Computed values

* RhCu₂Al₃ [Fmm2]: PBEsol ΔHf -0.29 eV per atom
* GeGa₂Te₄ [R3̄m], under biaxial strain of +0.8% in the (0001) plane: LDA cell volume per atom 26.0 Å3/atom
* Ta₂WRu₉ [P4/mmm], under biaxial strain of -0.5% in the (001) plane: SevenNet-0 (machine-learned potential) energy difference ΔE with respect to the unstrained lattice 0.344 meV/atom, mean biaxial stress (tension positive) -0.733 GPa
* fluorite-type CoSi₂ [Fm3̄m]: PBEsol electronic DOS in a window of about ±0.2 eV centered on the Fermi energy 0.339 states/eV per atom, Fermi-surface average of vF 7.517 10⁵ m/s
* ReMoO₆ [P4/nmm], under biaxial strain of -4.5% in the (001) plane: vdW-DF-cx electronic DOS in a window of about ±0.4 eV centered on the Fermi energy 0.177 states/eV per atom
* Cu2Ga3Al3 [P-4m2], at 5 GPa: PET-OMat-S (machine-learned potential) cell volume per atom 14.6 Å3/atom
* Cu3PS4 [Pmn21]: r2SCAN ΔHf -0.39 eV per atom
* Cd₅S₄Se [R3m]: r²SCAN+D4 reciprocal of the direction-averaged inverse hole effective mass 0.401 mₑ
* SnSi₄C₅ [P3m1], under biaxial strain of +1.6% in the (0001) plane: GFN1-xTB (tight binding) cell volume per atom 12.0 Å3/atom
* GeSi₂O₆ [C222], pressurized to 4 GPa: PBE cell volume per atom 14.4 Å3/atom
* In3GaSe4 [Cm]: PBE+D3(BJ) lowest zone-centre optic mode frequency (negative when imaginary) 40.81 cm^-1
* InTe, sheet, +2% in-plane biaxial strain: PBE lowest zone-centre optic mode frequency (negative when imaginary) 31.06 cm^-1
* SnGeTe₂ [R3̄m], under biaxial strain of +3.6% in the (0001) plane: MACE-MPA-0 (machine-learned potential) cell volume per atom 30.6 Å3/atom
* NiW [P4/mmm], with the lattice vectors of NiFe: PBEsol C13 512.1 GPa, C33 715.1 GPa, C44 298.7 GPa, maximum spin magnetic moment on a single atom 0.000 μB
* MnFeCoNi₅ [Pmm2], +1% biaxial (001) strain at constant perpendicular cell length: MEAM (force field) energy difference ΔE with respect to the unstrained lattice 2.787 meV/atom, mean biaxial stress (tension positive) 3.868 GPa
* ZrSnTe₄, sheet: revPBE electronic DOS in a window of about ±0.2 eV centered on the Fermi energy 0.363 states/eV per atom
* cubic NbN: PW91 cell volume per atom 11.1 Å3/atom; vs measured: volume = 10.57 Å³/atom (diffraction)
* tetrataenite (FeNi): PBEsol cell volume per atom 10.8 Å3/atom; vs measured: volume = 11.49 Å³/atom (diffraction)
* GaScO₃ [R3c]: PBEsol cell volume per atom 10.7 Å3/atom
* WFe [Cmmm], under biaxial strain of -3.6% in the (001) plane: MACE-MPA-0 (machine-learned potential) energy difference ΔE with respect to the unstrained lattice 55.92 meV/atom, mean biaxial stress (tension positive) -19.37 GPa
* Y₂O₂Se [P3̄m1], uniaxially strained by +2% along [0001]: LAK cell volume per atom 18.0 Å3/atom
* SrSnPb2 [P4/mmm], at 0.5 GPa: PBE (remark: doubtful) electronic DOS in a window of about ±0.2 eV centered on the Fermi energy 0.417 states/eV per atom, Fermi-surface average of vF 4.709 10⁵ m/s
* FeVO₄ [Cmmm]: PBE electronic DOS in a window of about ±0.2 eV centered on the Fermi energy 0.671 states/eV per atom, spin polarisation of the electronic states near the Fermi level -70.24 %, maximum spin magnetic moment on a single atom 1.453 μB; vs measured: FeVO4 (P-1): ordered moment = 4.51 μB (for Fe, the largest of three sites, along the ellipse's major axis, at 2 K, by neutron diffraction)
* Zr₄C₃ [R3̄m], with the lattice vectors of Nb₄C₃: LDA calculated bandgap 0.00 eV
* CeS [Fm3̄m]: TPSS (remark: without LO-TO splitting) highest phonon wavenumber at q = 0 (without LO–TO splitting) 288 cm^-1
* cubic SrRuO₃: MS2 (remark: doubtful) electronic DOS in a window of about ±0.2 eV centered on the Fermi energy 0.235 states/eV per atom
* Pb2Si [Imm2]: LAK cell volume per atom 36.3 Å3/atom
* AlInN₂ [Cm], under biaxial strain of +1.5% in the (001) plane: r2SCAN a-axis length 12.30 Å, unit cell dimension b 3.353 Å, lattice parameter c 5.751 Å, mass density 5.408 g/cc, average nearest-neighbor distance 1.968 Å, shortest In–neighbor distance in the first coordination shell 2.111 Å
* Pb₄TeSe₃ [Pm3̄m], ε = -3.6% along [111], all other strain components zero: PBEsol (remark: without LO-TO splitting) highest phonon wavenumber at q = 0 (without LO–TO splitting) 119 cm^-1
* 2H-WSSe [P63mc], +1.5% shear strain between [1-100] and [11-20]: GW (G₀W₀@PBE) calculated bandgap 1.20 eV; vs measured: WSSe (P3m1): optical gap = 1.89 eV (film, 1 layer, 4 K, reflectance contrast and photoluminescence)
* Sn₂Si₃ [Cm], under biaxial strain of +2% in the (001) plane: SCAN (remark: doubtful: the gap is so narrow that the bands may be crossed or inverted) calculated minimum direct band gap 0.195 eV
* AlN [Fm-3m], +1% biaxial strain in the (111) plane: PBE mean clamped-ion dielectric constant 5.114, long-wavelength refractive index n∞ averaged over polarisation directions 2.261, refractive index difference ne − no -0.016; vs measured: unstrained AlN (P63mc): electronic permittivity = 4.6, refractive index = 2.11 (at 1550 nm, 300 K)